Calculated properties

Task: estimate the r²SCAN result for CaCu2Si2 [I4/mmm].
Answer: volume per atom 16.1 Å^3/atom
In experiments on it, the volume is 16.32 Å³/atom (diffraction).

Task: estimate the the Bethe-Salpeter equation (on r²SCAN's bands) result for lithium beryllium phosphate [R3].
Answer: BSE binding energy of the lowest singlet exciton 1.101 eV, energy of the first bright exciton relative to the lowest singlet exciton 503 meV, energy difference ΔE between the first non-dark singlet state and the lowest singlet state 0.000 meV, total oscillator strength f_tot of the first bright exciton 0.17 per nm³, lowest bright exciton oscillator strength for optimally polarised light 0.5 per nm³ and singlet–triplet exchange splitting of the lowest exciton 152.2 meV